First-principles data

With HSE, we obtain for the (1 1 0) surface of AuSb (Fm-3m) (8.0 Å slab) a work function of 4.7 eV.
Calculations on SrRh6As4 (P-6m2) with r²SCAN yield a lattice constant a of 7.242 Å and a lattice constant c of 3.836 Å. Experiment gives SrRh6As4 (P-6m2) a = 7.214, c = 3.823 Å (diffraction).